| crystal | symmetry | system | functional | remark | result | experiment |
|---|---|---|---|---|---|---|
| Cu₂Sr | I4₁/amd, #141 | - | HSE06 | - | lowest q = 0 optical phonon frequency ν_opt (minus sign if imaginary) 81.72 1/cm | - |
| Ga2GeSe | I-42d | - | r2SCAN+D3(BJ) | - | average electron effective mass 0.06 m_0 | - |
| low cristobalite (silica) | - | +1% biaxial strain parallel to (001) | GGA-PBEsol | - | computed VBM–CBM gap 5.52 eV | unstrained SiO2 (quartz, P3121): band gap = 9.0 eV (approximate) |
| In₂LaCsBr₆ | R3, #146 | - | r2SCAN+SOC | - | formation energy per atom -1.71 eV/atom | - |
| Sr₂Rb₂AsSb | P4mm, #99 | - | TASK | doubtful | average electron effective mass 0.32 m_0 | - |
| indium tantalate | C2/m, #12 | -0.75% uniaxial strain parallel to [010] | GGA-PBEsol | without LO-TO splitting | ω_max(Γ) 896 1/cm | unstrained InTaO4 (P2/c): highest zone-centre phonon = 829 cm⁻¹ (powder, Raman scattering) |
| Ga₃InN₄ | Pmm2, #25 | - | HSE06 | without LO-TO splitting | ω_max(Γ) 696 1/cm | - |
| Co₅MnSb | P4/mmm, #123 | - | PBEsol+SOC | doubtful: the cells may be in different spin or electronic states, so their differences needn't come from the stated change | DOS near EF (about ±0.2 eV) 1.239 states/eV per atom; largest local spin magnetic moment μ_spin 1.437 μB | - |
| Ge3Si2 | R-3m | +1.5% biaxial strain in the (0001) plane | GFN1-xTB (tight binding) | without LO-TO splitting | ω_max(Γ) 400 1/cm | - |
| PdZr₂Sb₃ | P4̄m2, #115 | +3% biaxial strain parallel to (001) | GGA-PBEsol | - | DOS near EF (about ±0.2 eV) 0.557 states/eV per atom; strain energy per atom 20.16 meV per atom; mean in-plane stress (negative in compression) 4.831 GPa | - |
| MgSc3C | Pm-3m | - | r2SCAN-L | - | DOS near EF (about ±0.2 eV) 1.079 states/eV per atom | - |
| VScSi | P4/nmm, #129 | - | HSE06 | - | V/N 16.4 A^3/atom | - |